Simulation summary

| compound | symmetry | system | experiment | functional | volume [Å³ per atom] |
|---|---|---|---|---|---|
| alpha-sodium hydroxide | - | at 1.5 GPa | NaOH (P21/m) at ambient pressure: volume = 10.98 Å³/atom (diffraction) | GGA-PBE | 10.5 |
| orthorhombic CaO$_{6}$SrTi$_{2}$ | Pmm2, orthorhombic | - | - | MACE-MPA-0 (machine-learned potential) | 12.2 |